Calculated properties

Compound & Symmetry & System & Theory & Remark & Average volume per atom [Å³/atom] & experiment \\
\hline
Hf-Pd-Au compound HfPd$_{3}$Au$_{2}$ & Cmmm, no. 65 & - & HSE06 & - & 16.4 & - \\
Pt2Mo-type MoNi$_{2}$ & - & -1.5% biaxial strain in the (001) plane & PET-OMAD-S (machine-learned potential) & - & 11.7 & - \\
SbInS$_{3}$ & P2$_{1}$/m, no. 11 & - & LDA & - & 23.1 & - \\
Cd4ZnSe5 & R-3m & - & r2SCAN & - & 22.1 & - \\
Sn$_{2}$PtS$_{3}$Se$_{3}$ & P3m1, no. 156 & +1.2% uniaxial strain along [0001] & LDA & doubtful: it relaxed to a cell whose proportions differ from the given one's by over 8% & 21.5 & - \\
lithium gold carbide LiAuC$_{2}$ & P-6m2, no. 187 & - & PBEsol & - & 15.8 & - \\
SO3 & P6322 & - & optB88-vdW & - & 7.8 & SO3 (Pna21): volume 14.34 Å³/atom (diffraction) \\
Zr-Rh-Pd-Au compound ZrRhPdAu & Pmmm, no. 47 & -0.8% uniaxial strain along [010] & r2SCAN+SOC & - & 16.2 & - \\
GeIBr$_{2}$ & C2/m, no. 12 & at 6 GPa & optB88-vdW & - & 29.0 & - \\
Zr$_{2}$Ti$_{2}$GeSi & P4mm, no. 99 & -1% biaxial strain in the (001) plane & LAK & - & 18.2 & - \\
Ni-In compound NiIn$_{2}$ & Fm-3m, no. 225 & - & PBEsol & - & 19.2 & - \\
silver cadmium bismuth oxide Ag$_{3}$Cd$_{2}$BiO$_{6}$ & C2/m, no. 12 & - & mBEEF & - & 16.1 & - \\